Computed values

ScAgSe2 in P-3m1, +0.75% biaxial strain in the (0001) plane by GLLB-SC -> harmonic mean of the directional hole effective masses 0.304 m₀
ordered AlAs0.5Sb0.5 in No. 115 by PBEsol -> harmonic mean of the directional hole effective masses 0.185 m₀, Hill-averaged shear modulus G_H 33.56 GPa, aggregate Young's modulus Y (VRH) 85.23 GPa, elastic modulus C11 113.0 GPa, elastic modulus C12 25.98 GPa
CuKNa2O2 in No. 107, P = 12 GPa by GLLB-SC (remark: doubtful) -> harmonic mean of the directional hole effective masses 2.487 m₀
loellingite As2Fe by PBE (remark: doubtful: the gap is so narrow that the bands may be inverted) -> harmonic mean of the directional hole effective masses 1.742 m₀
ordered Mg0.5Hg0.5S in No. 115 by RPBE+SOC -> harmonic mean of the directional hole effective masses 0.407 m₀
half-Heusler GeNiTi by PBE -> harmonic mean of the directional hole effective masses 0.869 m₀, Hill-averaged shear modulus G_H 83.01 GPa, aggregate Young's modulus Y (VRH) 209.3 GPa, elastic modulus C11 238.8 GPa, elastic modulus C12 99.11 GPa
w-BN by revPBE+D3(BJ) -> harmonic mean of the directional hole effective masses 0.693 m₀
half-Heusler CoSbTi, +2.4% (001) biaxial strain by LDA -> harmonic mean of the directional hole effective masses 0.745 m₀; vs experiment: unstrained CoSbTi (half-Heusler C1b, F-43m): hole mass 1.9 m_e (single crystal, heavy holes, ARPES)
ClFLi2 in No. 123 by PBEsol (remark: doubtful) -> harmonic mean of the directional hole effective masses 0.930 m₀
ordered ZnS0.5Te0.5 in No. 160, uniaxially strained by -1.5% along [0001], zero transverse strain by PBEsol -> harmonic mean of the directional hole effective masses 0.200 m₀, strain energy 2.511 meV/atom, uniaxial stress (+ tensile, − compressive) -1.804 GPa
GeS2-II by PBE (remark: doubtful) -> harmonic mean of the directional hole effective masses 0.655 m₀
MgO in No. 225, under biaxial strain of -3.6% in the (111) plane, other dimensions fixed by PBEsol -> harmonic mean of the directional hole effective masses 0.860 m₀, strain energy 34.08 meV/atom, mean in-plane stress (negative in compression) -17.46 GPa
ordered Ba0.5Sr0.5Cl2 in No. 123 by r²SCAN+D3(BJ) -> harmonic mean of the directional hole effective masses 1.106 m₀
AlAs3GaIn in No. 44 by WC -> harmonic mean of the directional hole effective masses 0.083 m₀
B1 SrTe, +2.4% (110) biaxial strain by LDA -> harmonic mean of the directional hole effective masses 0.309 m₀, strain energy 9.406 meV/atom, mean in-plane stress (negative in compression) 1.730 GPa
3R-CuO2Sc by r²SCAN (remark: doubtful) -> harmonic mean of the directional hole effective masses 0.946 m₀